First-principles data

[PBE+U] LaNiGe2O7 (#67): volume per atom = 12.6 A^3/atom
[PET-OMAD-S (machine-learned potential)] HgZnSe2 (#156), -0.5% (0001) biaxial strain: volume per atom = 25.3 A^3/atom
[PET-OMAD-S (machine-learned potential)] Bi2O2Se (I4/mmm), -1.5% uniaxial strain along [001]: volume per atom = 17.9 A^3/atom [lab value: unstrained Bi2O2Se (I4/mmm): volume 18.49 Å³/atom (diffraction)]
[CHGNet 0.3.0 (machine-learned potential)] BaCaZr2O6 (P4/mmm): volume per atom = 14.9 A^3/atom